Al3As2Bi (space group I-4m2) / PBEsol / heat of formation: -0.2 eV per atom
lanthanum yttrium oxide (LaYO3) (space group P3m1) / PBE (remark: doubtful: it includes the strain energy of another functional's geometry) / heat of formation: -3.5 eV per atom
tetradymite-type Sb2SeTe2 (space group R-3m), sheet, 1 layer / PBE+D3(BJ) / heat of formation: -0.1 eV per atom
TiWAlSn3 (space group Cc) / PBEsol+SOC (remark: doubtful: it includes the strain energy of another functional's geometry) / heat of formation: -0.1 eV per atom
CoNiGeSi (space group P21/m) / PBE / heat of formation: -0.4 eV per atom
Ca2ZrHfO6 (space group R3m) / PBEsol (remark: doubtful: it includes the strain energy of another functional's geometry) / heat of formation: -3.3 eV per atom
chalcopyrite lithium indium diselenide / revTPSS (remark: doubtful: it includes the strain energy of another functional's geometry) / heat of formation: -0.9 eV per atom
HfNbC2 (space group P-6m2) / PBEsol / heat of formation: -0.7 eV per atom
Ba2SrTi3O9 (space group P3m1) / MACE-MPA-0 (machine-learned potential) / heat of formation: -3.2 eV per atom
NiCu4 (space group R-3m) / PBEsol / heat of formation: 0.0 eV per atom
NaLiMg2F6 (space group Amm2) / PET-MAD-S 1.6 (machine-learned potential) / heat of formation: -3.5 eV per atom
pyrochlore bismuth stannate (space group Fd-3m) / PBE / heat of formation: -1.5 eV per atom
Cd2P3I (space group C2/c) / r2SCAN / heat of formation: -0.4 eV per atom
Ta2AsP (space group Imm2) / PET-OMat-S (machine-learned potential) / heat of formation: -0.7 eV per atom
Sn5Si2Ge (space group I-42m) / PET-MAD-S 1.6 (machine-learned potential) / heat of formation: 0.1 eV per atom
In3AlGaAs5 (space group Cm) / PBE (remark: doubtful: it includes the strain energy of another functional's geometry) / heat of formation: -0.3 eV per atom
Cs2PbSnBr6 (space group Fm-3m) / PBEsol / heat of formation: -1.4 eV per atom
GaAl3Sb2As2 (space group Pm) / SCAN (remark: doubtful: it includes the strain energy of another functional's geometry) / heat of formation: -0.3 eV per atom
SnSiO4 (space group P21) / PBEsol / heat of formation: -2.1 eV per atom
TaTiHf4Nb2Si8 (space group Cmmm) / PET-OMAD-S (machine-learned potential) / heat of formation: -0.5 eV per atom
Y3In2Ga2AlN8 (space group C222) / SevenNet-l3i5+D3(BJ) (machine-learned potential) / heat of formation: -0.8 eV per atom
rhombohedral bismuth selenide (space group R-3m), ultrathin sheet, 1 layer / PET-MAD-S 1.6 (machine-learned potential) (remark: doubtful: it includes the strain energy of another functional's geometry) / heat of formation: -0.4 eV per atom
wurtzite boron phosphide (space group P63mc) / r2SCAN (remark: doubtful: it includes the strain energy of another functional's geometry) / heat of formation: -0.5 eV per atom [experiment: BP (F-43m): formation enthalpy = -115 kJ/mol (give or take 0.024, from β-rhombohedral boron and white phosphorus, at 298 K, by fluorine combustion calorimetry)]
CaAgP (space group P-62m) / PBE+D3(BJ) (remark: doubtful: it includes the strain energy of another functional's geometry) / heat of formation: -0.8 eV per atom
MoSeTe (space group P3m1), ultrathin sheet, 1 layer / PBE+D3(BJ) / heat of formation: -0.3 eV per atom
3R-MoSSe (space group R3m) / PBE+D3(BJ) / heat of formation: -0.8 eV per atom
zinc-blende SiSn / PBEsol (remark: doubtful: it includes the strain energy of another functional's geometry) / heat of formation: 0.1 eV per atom
antimony selenoiodide (SbSeI) (space group Pnma) / PET-OMat-S+D3(BJ) (machine-learned potential) / heat of formation: -0.5 eV per atom [experiment: formation enthalpy = -22.3 kcal/mol (vapour pressure measurement)]
InGaAl2O6 (space group R3) / PBE (remark: doubtful: it includes the strain energy of another functional's geometry) / heat of formation: -2.2 eV per atom
orthorhombic tungsten ditelluride / r2SCAN+SOC (remark: doubtful: it includes the strain energy of another functional's geometry) / heat of formation: -0.1 eV per atom [experiment: formation enthalpy = -38 kJ/mol (single crystal, 298.15 K, fluorine combustion calorimetry)]
IrPd2NiGe2 (space group P-4m2) / PBEsol / heat of formation: -0.4 eV per atom
In2TeSe (space group R3m) / PBE+D4 / heat of formation: -0.4 eV per atom